## chalcopyrite-type CuPN₂, +1.6% equibiaxial strain in (100)
G0W0+BSE results
n(589 nm) with excitonic effects: 2.422

## Al5Ga3N8 in C222, +0.75% uniaxial strain along [100]
HSE06+BSE results
n(589 nm) with excitonic effects: 2.387

## rhombohedral lanthanum aluminate in R3̄c, no. 167, +2% equibiaxial strain in (101̄0)
HSE06+BSE results
n(589 nm) with excitonic effects: 2.141
measured: unstrained LaAlO3 (R-3c): refractive index 2 (at 1240 nm, spectroscopic ellipsometry)

## zinc-blende aluminum nitride, P = 3 GPa
G0W0+BSE results
n(589 nm) with excitonic effects: 2.182
measured: AlN (P63mc) at ambient pressure: refractive index 2.15 (infrared)

## AgAlS2 in P42/m
HSE06+BSE results
n(589 nm) with excitonic effects: 2.168
measured: AgAlS2 (chalcopyrite, I-42d): refractive index 2.3

## A-type Y2O3 in P-3m1, -2% uniaxial strain along [11-20]
HSE06+BSE results
n(589 nm) with excitonic effects: 2.162
measured: unstrained Y2O3 (Ia-3): refractive index 1.92 (at 589 nm)

## In₂HfSiO₇ in Cm, no. 8, uniaxial strain ∥ [001]: +0.8%
G0W0+BSE results
n(589 nm) with excitonic effects: 1.920

## BaSrCl4 in P4/mmm, +2.4% biaxial strain in the (110) plane, other dimensions held
HSE06+BSE results
n(589 nm) with excitonic effects: 1.838